Simulation summary

Within DFT-PBEsol, Ga3AlN3P (Cm) (remark: without LO-TO splitting) is found to have a highest phonon wavenumber at q = 0 (without LO–TO splitting) of 592 cm^-1. Within r2SCAN+D3(BJ), In3GaSb2P2 (Amm2) is found to have a volume per atom of 28.2 Å³ per atom. LaCu2InO4 (C2/m) (under +2% of biaxial strain in the (001) plane (on the ordered crystal's own axes)) was studied in HSEsol, where its computed largest gap near E_F equals 2.083 eV and its computed E_LUMO − E_HOMO equals 2.083 eV. An ultrathin sheet of α-SnSe (3 layers thick) was studied in DFT-PBEsol, where its E_vac − E_VBM equals 4.44 eV. Measurements on SnSe (orthorhombic (GeS-type, Pnma)) find an ionisation energy of 4.92 eV ((100) face, XPS secondary cut-off). the Ga4AlSb5 (1 0 0) surface (Imm2) (film 6.6 angstroms in thickness) was studied in DFT-PBE, where its E_surf equals 0.50 J m-2. Within DFT (LDA), Bi4SeS3I4 (Pm) is found to have a CBM effective mass of 0.27 m0. Br_Se in CdI2-type PtSe2 (1-in-18 doping, with -1.5% equibiaxial strain parallel to (0001)) was studied in PBE+D3(BJ), where its lattice parameter a equals 3.715 angstrom, its unit-cell parameter c equals 5.005 angstrom, its doped-site bond distance d_avg, averaged over the 3 nearest neighbours equals 2.653 angstrom and its relative change in mean atomic volume equals 1.448 %. ZrHf3O8 (P2/m) was studied in PBE0@PBE, where its computed largest gap near E_F equals 6.468 eV and its computed E_LUMO − E_HOMO equals 6.468 eV. Within vdW-DF-C09, a neutral N vacancy (next to 3 Hf and 3 Zr) in HfZrN2 (P-3m1) (32-atom cell, from the pure elements) (remark: doubtful: it includes the strain energy of another functional's geometry) is found to have a defect formation enthalpy ΔH_f of 4.39 eV. K8SbP5 (Amm2) was studied in PET-MAD-S 1.6 (machine-learned potential), where its volume per atom equals 31.4 Å³ per atom. Neutral Vac_N in HfTaCN (R3m) (28-atom supercell) was studied in DFT (r2SCAN), where its average outward breathing displacement of the defect's nearest neighbours equals 0.031 angstrom and its largest displacement magnitude among host-lattice atoms equals 0.042 angstrom. Within DFT-PBE, neutral Ga_As (next to 1 Al, 2 Ga and 1 In) in InGa3AlAs5 (P1) (30-atom supercell) is found to have an average outward breathing displacement of the defect's nearest neighbours of -0.012 angstrom and a largest displacement magnitude among host-lattice atoms of 0.085 angstrom.